| Formula | Space group | System | Method | Remark | Result | expt. |
|---|---|---|---|---|---|---|
| Ti2VNi3 | #166 | uniaxial [1-100] strain of +2%, laterally clamped | r2SCAN meta-GGA | - | density of states within about 0.2 eV of the Fermi level 1.294 states/eV per atom; energy relative to the unstrained cell 4.679 meV/atom; uniaxial stress, positive in tension 5.796 GPa | - |
| Nb2Ni | #69 | - | HISS | without LO-TO splitting | top optical phonon 235 cm-1 | - |
| Al3GaP4S12Se4 | #1 | (001)-plane biaxial strain: -1% | r2SCAN meta-GGA | - | longest distance from Al to its first shell of neighbours 2.394 Å; strain normal to the (001) plane 0.830 % | - |
| MoWPt4 | C2/m | +1.6% biaxial strain in the (100) plane, other dimensions held | PET-MAD-S 1.6 (machine-learned potential) | - | energy relative to the unstrained cell 13.99 meV/atom; mean in-plane stress, positive in tension 8.912 GPa | - |
| C6H2B2Cl2O4 | #2 | under an applied pressure of 2 GPa | r2SCAN+D4 | - | volume 11.4 Å³/atom | C6H2B2Cl2O4 (P-1) at ambient pressure: volume 13.04 Å³/atom (100 K, diffraction) |
| C28H24N2O4S4 | P-1 | at 1 GPa | r2SCAN+D3(BJ) | - | mean electron mass 1.87 m_e | - |
| MgPb3Sn2S6 | #156 | - | HSE06 hybrid DFT | - | energy of formation -0.61 eV/atom | - |
| Cr6IrRh | Pm-3 | - | r2SCAN meta-GGA | - | lattice constant a 4.596 Å; density 10.38 g/cm³; mean distance to the nearest neighbour 2.356 Å; shortest distance from Ir to its first shell of neighbours 2.572 Å; longest distance from Ir to its first shell of neighbours 2.572 Å | - |
| In4GaAs3Sb2 | #44 | - | r2SCAN meta-GGA | - | volume 24.3 Å³/atom | - |
| Sn3Te2Se | #155 | - | optPBE-vdW | - | volume 31.9 Å³/atom | - |
| AlB4N5 | #119 | - | HSE06+BSE | - | binding energy of the lowest direct exciton 0.383 eV; refractive index at 589 nm with excitons 2.150 | - |
| sulfur dioxide (SO2) | #41 | - | rev-vdW-DF2 | - | shear modulus (Hill average) 5.46 GPa; Young's modulus (Hill average) 13.89 GPa; Poisson's ratio (Hill average) 0.272 | - |
| Cr5Ir | #123 | - | DFT-LDA | doubtful: the smearing may have much effect on the result | net moment 0.00 μB/atom | - |
| Ba4Zr3Se10 | I4/mmm | - | MACE-MPA-0 (machine-learned potential) | without LO-TO splitting | top optical phonon 224 cm-1 | - |
| Rb2GeBr3Cl2I | #1 | - | PET-MAD-S 1.6 (machine-learned potential) | - | energy of formation -1.40 eV/atom | - |
| lithium hexafluoroplatinate(IV) (Li2PtF6) | #225 | - | DFT (PBEsol) | - | lowest optical phonon at the zone centre (negative if imaginary) -213.7 cm⁻¹; mean electronic relative permittivity 2.456; long-wavelength refractive index (mean over directions) 1.567; birefringence (extraordinary less ordinary index) 0.000 | Li2PtF6 (P42/mnm): refractive index 1.61 (single crystal, middle principal value) |
| KRuO3 | #11 | - | SevenNet-0 (machine-learned potential) | without LO-TO splitting | top optical phonon 817 cm-1 | - |
| Cs2NaSbO4 | #82 | under an applied pressure of 1 GPa | revM11 | - | calculated smallest direct gap 9.839 eV | - |
| Zn4Pd6SnPb | C2/m | - | rev-vdW-DF2 | - | density of states within about 0.4 eV of the Fermi level 0.398 states/eV per atom | - |
| Ti3Fe4Sn | #123 | constrained to the Ti3Fe4Ga lattice | r2SCAN meta-GGA | - | mean distance to the nearest neighbour 2.505 Å; mean distance from the Sn site to its 14 nearest neighbours 2.737 Å | - |
| CuRhAl4 | #65 | - | mBEEF | doubtful: it includes the strain energy of another functional's geometry | energy of formation -0.54 eV/atom | - |
| CoAu5 | #123 | - | r2SCAN+rVV10 | - | calculated band gap 0.00 eV | - |
| ZnSnSSe | #186 | - | HSE06 hybrid DFT | - | calculated band gap 1.26 eV | - |
| Zr4C2PSe | #187 | - | HSE06 hybrid DFT | - | energy of formation -1.33 eV/atom | - |